Calculated properties

According to GLLB-SC, cubic cadmium fluoride (at 10 GPa) has a computed band gap of 6.5 eV. Experiment gives CdF2 (cubic fluorite, Fm-3m) at ambient pressure a band gap of 8.0 eV.

According to r²SCAN, antifluorite Rb2Se (Fm-3m) (-0.75% biaxial strain in the (001) plane) has a theoretical density of 3.208 g/cm³, a nearest-neighbor distance averaged over all atoms of 3.476 Å, a min. Rb–1NN distance of 3.476 Å, a first-shell Rb bond distance (max.) of 3.476 Å and a lattice strain Δd/d$_{0}$ of the (001) planes of 0.605 %. As measured, unstrained Rb2Se (Fm-3m) has a density of 3.22 g/cm³.

At the GGA-PBEsol level, MgZnSSe (R3m) shows an elastic stiffness constant C$_{33}$ of 111.2 GPa, an elastic stiffness constant C$_{44}$ of 17.47 GPa, a Poisson's ratio (Voigt–Reuss–Hill average) of 0.337, a longitudinal sound velocity v$_{l}$ (polycrystalline) of 4.894 km/s, a polycrystalline transverse sound velocity of 2.426 km/s and a θ$_{D}$^el of 287.6 K.

According to PET-OMAD-S (machine-learned potential), RuIr (P-6m2) has a modulus of rigidity (Hill average) of 194.7 GPa, an isotropic Young's modulus in the Voigt–Reuss–Hill (VRH) scheme of 493.2 GPa, an elastic stiffness constant C$_{11}$ of 638.9 GPa, an elastic stiffness constant C$_{12}$ of 187.5 GPa, an elastic stiffness constant C$_{13}$ of 217.4 GPa and an elastic stiffness constant C$_{33}$ of 652.3 GPa.

According to PET-OMAD-S (machine-learned potential), Ag$_{3}$Pb (Pm-3m) has an E$_{f}$ of 0.1 eV per atom.

According to LDA+SOC, hcp rhenium (+3% biaxial strain in the (10-10) plane, other dimensions held) (remark: doubtful) has an average Fermi velocity of 4.614 10⁵ m/s.

According to GGA-PBE, Ir2CuAl (P3m1) has a volume per atom of 14 Å^3/atom.

According to GGA-PBEsol, InBPSb (P3m1) has a volume per atom of 21 Å^3/atom.

According to GLLB-SC, CdPtF$_{6}$ (R-3) has a computed band gap of 3.9 eV.

At the PET-OMAD-S (machine-learned potential) level, zinc telluride (ZnTe) (P6$_{3}$/mmc) shows an E$_{f}$ of -0.1 eV per atom. In experiments on ZnTe (F-43m), the formation enthalpy is -120 kJ/mol (298 K, thermochemical tables).

At the r²SCAN level, ordered InP$_{0.5}$Sb$_{0.5}$ (R-3m) shows a lowest q = 0 optical phonon frequency ν$_{opt}$ (minus sign if imaginary) of 77.40 1/cm.

At the GGA-PBEsol level, zinc-blende GaP (F-43m) shows a volume per atom of 20 Å^3/atom. As measured, it has a volume of 20.24 Å³/atom (diffraction).